[vdW-DF] YScInN3 in #156, Ti_Sc, 1 out of 4: calculated maximum bandgap in the neighbourhood of the Fermi energy = 0.950 eV, calculated energy gap between occupied and unoccupied states = 0.000 eV
[DFT (PBE)] Ge2Si5 in #8: calculated maximum bandgap in the neighbourhood of the Fermi energy = 0.584 eV, calculated energy gap between occupied and unoccupied states = 0.584 eV
[DFT-LDA] GeSb2Se4 in #160: calculated maximum bandgap in the neighbourhood of the Fermi energy = 0.206 eV, calculated energy gap between occupied and unoccupied states = 0.206 eV
[DFT (PBE)] MgO in R-3m, N substituting for O, under -2.4% of biaxial strain in the (111) plane, 1 in 16: calculated maximum bandgap in the neighbourhood of the Fermi energy = 3.991 eV, calculated energy gap between occupied and unoccupied states = 0.000 eV; vs experiment: undoped MgO (rock-salt, Fm-3m): band gap 7.8 eV (approximate)
[HSE06@PBE] Ge5SiN8 in I-4, neutral Si interstitial, 28-atom cell: calculated maximum bandgap in the neighbourhood of the Fermi energy = 1.975 eV, calculated energy gap between occupied and unoccupied states = 1.975 eV
[DFT (PBEsol)] Cd2GaTaP4 in #25, neutral Ga_Ta, 32-atom supercell: calculated maximum bandgap in the neighbourhood of the Fermi energy = 0.315 eV, calculated energy gap between occupied and unoccupied states = 0.000 eV
[B3LYP] ordered YSc0.5Al0.5N2 in #166, neutral Y_Sc, 32-atom supercell: calculated maximum bandgap in the neighbourhood of the Fermi energy = 1.680 eV, calculated energy gap between occupied and unoccupied states = 1.680 eV
[PBE+D3(BJ)] Mo2Se3Te in P3m1, under -1.5% of biaxial strain in the (0001) plane: calculated maximum bandgap in the neighbourhood of the Fermi energy = 0.621 eV, calculated energy gap between occupied and unoccupied states = 0.621 eV; vs experiment: Mo2Se3Te (alloy, P63/mmc): optical gap 1.42 eV (1 layer, photoluminescence peak)